First-principles data

1. WZnGa₂ intermetallic [I-4m2, no. 119]: BEEF-vdW volume 15.2 Å³/atom
2. 1T-tin(IV) selenide [P-3m1, no. 164], (10-10) biaxial strain, ε = +1.5%: HSE06+D3 mean electron effective mass 0.38 m_e; vs observed: SnSe2 (P-3m1): electron mass 0.4 m_e (single crystal, effective mass, n-type, uncertainty 0.2)
3. Mg₃SSe₂ [P3m1, no. 156]: DFT-HSE06 (remark: doubtful: it includes the strain energy of another functional's geometry) formation energy -1.46 eV/atom
4. FeCo₂Al₄ intermetallic [I4/mmm, no. 139]: vdW-DF net magnetic moment 0.03 μB/atom
5. Ba3PbO4 [Cmmm]: DFT-PBEsol (remark: doubtful) mean electron effective mass 0.66 m_e
6. PoCl₂ [P4/mmm, no. 123], input space group Pmmm, No. 47: DFT-PBEsol volume 27.1 Å³/atom; vs observed: PoCl2 (Pmmm): volume 23.77 Å³/atom (diffraction)
7. AsSb [P21/m]: RPA@r2SCAN energy relative to the C2/m structure 61.36 meV/atom
8. ZrCrPt6 [P4/mmm]: SevenNet-l3i5 (machine-learned potential) bulk modulus 215 GPa
9. TaVCTe₂ [P3m1, no. 156]: r2SCAN+rVV10 formation energy -0.50 eV/atom
10. Ag2MoO4 [Fd-3m]: DFT-HSE06 volume 14.8 Å³/atom; vs observed: volume 14.45 Å³/atom (298 K, diffraction)
11. YInGaScN₄ [Pm, no. 6]: DFT-PBEsol bulk modulus 137 GPa
12. C₁₀H₉IN₂O [P-1, no. 2]: HSE06+D3 volume 11.0 Å³/atom